Simulation summary

## rutile GeO2 (100) surface (space group P42/mnm), film 4.4 angstroms in thickness
PBE0@PBE results
calculated smallest direct gap: 5.275 eV
experiment: bulk GeO2 (rutile, P42/mnm): band gap = 4.68 eV (10 K, optical absorption)

## CaLi2SiO4 (100) surface (space group I-42m), film 12.6 angstroms in thickness
DFT (r2SCAN) results
remark: doubtful: the cell may not be fully relaxed
ionization energy: 7.15 eV

## millerite (NiS) (space group R3m)
DFT-PBE results
density of states within about 0.4 eV of the Fermi level: 0.505 states/eV per atom

## ordered AlSe0.75S0.25 (space group P3m1), Zn(Al) center (site 2 of 4), 1-in-16 replacement
PBE+D3 results
remark: doubtful: the moment doesn't fit the electron count, so bands are partly filled on this k-mesh
net spin moment of the cell: 0.556 μB
largest spin moment on one atom: 0.029 μB

## MnCrAs2, (010)-oriented film, film thickness ~12 Å, plane indexed on the ordered lattice
DFT-PBEsol results
work function: 3.86 eV

## ordered Ga0.75Al0.25P (space group Pmm2), neutral Ga(i) center, 32-atom supercell, referenced to the pure elements
DFT-PBEsol results
formation energy: 3.41 eV

## GaN, (110) film, about 10 Å thick
r²SCAN+D3(BJ) results
electron affinity: 3.98 eV

## Hg2Cd2SeTe3 (space group Cm)
PET-OMat-S+D3(BJ) (machine-learned potential) results
transverse speed of sound in a polycrystal: 1.308 km/s
elastic Debye temperature: 136.3 K